Computed values

Within r²SCAN, CdCl2-type NiI2 (R-3m) is found to have an E<sub>f</sub> of -0.35 eV/atom. Experiment gives NiI2 (R-3m) a formation enthalpy of -96.4 kJ/mol, or -0.333 eV per atom (at 298 K, from a review of thermodynamic data).
Within r2SCAN+D3, skutterudite CoAs<sub>3</sub> (Im-3) is found to have an E<sub>f</sub> of -0.32 eV/atom.
Within r2SCAN+D4, Yb2Ti2O7 (Fd-3m) is found to have an E<sub>f</sub> of -3.50 eV/atom.
Cs<sub>2</sub>SnP<sub>2</sub>Se<sub>6</sub> (P2<sub>1</sub>/c) was studied in r2SCAN+rVV10, where its E<sub>f</sub> equals -0.72 eV/atom.
Within PBE+D3, CaFeSi<sub>2</sub>O<sub>6</sub> hedenbergite is found to have an E<sub>f</sub> of -2.56 eV/atom. Experiment gives it a formation enthalpy of -2843.4 kJ/mol (hedenbergite, 298 K).
Bi3FeMo2O12 (C2/c) was studied in r²SCAN, where its E<sub>f</sub> equals -1.78 eV/atom.
Within r²SCAN, L12 Mn3Ir (Pm-3m) is found to have an E<sub>f</sub> of -0.36 eV/atom.
ScPd (Pm-3m) was studied in r²SCAN, where its E<sub>f</sub> equals -0.91 eV/atom. In experiments on it, the formation enthalpy is -179 kJ/mol.
Within r2SCAN+D3, thortveitite-type Mn<sub>2</sub>P<sub>2</sub>O<sub>7</sub> (remark: D3 may have made this false) is found to have an E<sub>f</sub> of -2.38 eV/atom.
Within vdW-DF-cx, CeIn<sub>3</sub> (Pm-3m) is found to have an E<sub>f</sub> of -0.43 eV/atom. Experimentally, it has a formation enthalpy of -47.88 kcal/mol (AuCu3 type, 298 K, DTA).
Within r²SCAN, NaV<sub>2</sub>O<sub>4</sub> (C2/c) is found to have an E<sub>f</sub> of -2.54 eV/atom.
CeCoIn<sub>5</sub> (P4/mmm) was studied in revTPSS, where its E<sub>f</sub> equals -0.28 eV/atom.
L12 FeNi3 (Pm-3m) was studied in BEEF-vdW, where its E<sub>f</sub> equals -0.10 eV/atom.
Within r²SCAN, CoB (Pnma) is found to have an E<sub>f</sub> of -0.28 eV/atom.
Within optB88-vdW, TiS<sub>3</sub> (P2<sub>1</sub>/m) is found to have an E<sub>f</sub> of -1.10 eV/atom.
Within r2SCAN0, erbium aluminum garnet (Er<sub>3</sub>Al<sub>5</sub>O<sub>12</sub>) is found to have an E<sub>f</sub> of -3.69 eV/atom.
Within HSEsol, η-carbide-type Ti<sub>4</sub>Ni<sub>2</sub>O is found to have an E<sub>f</sub> of -1.16 eV/atom.
Ba5In4Te4S7 (Imm2) was studied in r²SCAN, where its E<sub>f</sub> equals -1.57 eV/atom.
Within revPBE, NaLuS<sub>2</sub> (R-3m) is found to have an E<sub>f</sub> of -1.78 eV/atom.
tetragonal KO<sub>2</sub> was studied in MACE-MPA-0 (a learned potential that was trained on PBE), at its own relaxed structure and not DFT's, where its E<sub>f</sub> equals -0.81 eV/atom. When it is measured, the formation enthalpy is -285 kJ/mol, or -0.985 eV/atom (CaC2 type).
A15 Zr3Au (Pm-3n) was studied in r2SCAN+D3, where its E<sub>f</sub> equals -0.38 eV/atom.
zircon-type TbPO<sub>4</sub> was studied in revPBE+D3, where its E<sub>f</sub> equals -2.99 eV/atom. Experiment gives it a formation enthalpy of -1969 kJ/mol (powder, 298.15 K, oxide-melt solution calorimetry).
Within PBE+D3, pyrite-type MnTe2 (Pa-3) (remark: D3 may have made this false) is found to have an E<sub>f</sub> of -0.25 eV/atom. In experiments on it, the formation enthalpy is -124.7 kJ/mol (powder, 298 K, EMF with liquid electrolyte).
Within BLYP, PtSe<sub>2</sub> (P-3m1) (remark: it relaxed far from the starting structure) is found to have an E<sub>f</sub> of -0.39 eV/atom.